SevenNet-l3i5 (machine-learned potential) predicts that Ni2AuCuSn4 (No. 10) has a formation enthalpy of -0.19 eV/atom.

PBE gives BiCu2InO4 (No. 10) a lowest zone-center optical phonon frequency (negative if imaginary) of 33.83 cm^-1.

PBEsol predicts that CrW2CN2 (Imm2) (remark: not the ground state) has a volumetric mass density of 13.13 g/cc, a mean NN distance of 2.069 angstrom, a length of lattice vector a of 2.966 angstrom, a b-axis lattice constant of 4.206 angstrom, a length of lattice vector c of 9.321 angstrom and a mean bond length between the W site and its 6 nearest neighbours of 2.173 angstrom.

SevenNet-l3i5 (machine-learned potential) gives NaBiF2Cl2 (No. 99) a V/N of 18.0 Å3/atom.

revPBE predicts that CsCl-type ZrRu (P = 10 GPa) (remark: without LO-TO splitting) has an ω_max(Γ) of 202 cm^-1.

EAM (force field) predicts that CoAg (No. 164) has an elastic stiffness coefficient c44 of 40.74 GPa, a polycrystalline Poisson's ratio ν (Hill average) of 0.350, a longitudinal acoustic velocity (polycrystalline average) of 4.583 km s⁻¹, a polycrystalline transverse sound velocity of 2.203 km s⁻¹ and a θD from elastic constants of 304.0 K.

PBEsol predicts that Hf2WSiO8 (No. 6) has a volumetric mass density of 8.818 g/cc, a mean NN distance of 1.924 angstrom, a length of lattice vector a of 4.691 angstrom, a b-axis lattice constant of 2.983 angstrom, a length of lattice vector c of 9.378 angstrom and an interaxial angle β in the conventional cell of 90.02 °.

PBEsol+D3(BJ) gives wurtzite ZnS (remark: without LO-TO splitting) an ω_max(Γ) of 352 cm^-1. In the lab, ZnS (F-43m) shows a highest zone-centre phonon of 277 cm⁻¹ (Raman scattering at room temperature).

LDA predicts that MoPb2 (No. 180) has a formation enthalpy of 0.64 eV/atom.

r²SCAN gives HfRhGe (No. 189) (P = 6 GPa) a (V − V0)/V0 of -2.855 %.

PBE+D3(BJ) predicts that AuBr (P42/ncm) (-1% uniaxial strain along [100]) has a length of lattice vector c of 12.38 angstrom, a volumetric mass density of 8.438 g/cc, a mean NN distance of 2.486 angstrom, a shortest Br–neighbor distance in the first coordination shell of 2.486 angstrom, a longest Br bond length in the first coordination shell of 2.486 angstrom and a mean transverse strain ε_trans of 0.423 %. In experiments on unstrained AuBr (P42/ncm), a = 4.296, c = 12.146 Å (diffraction). In experiments on unstrained AuBr (phase not stated), the density is 7.9 g/cm³.

LDA gives GeSi2 (No. 15) (biaxially strained by -3.6% in the (001) plane) a calculated band gap of 0.17 eV.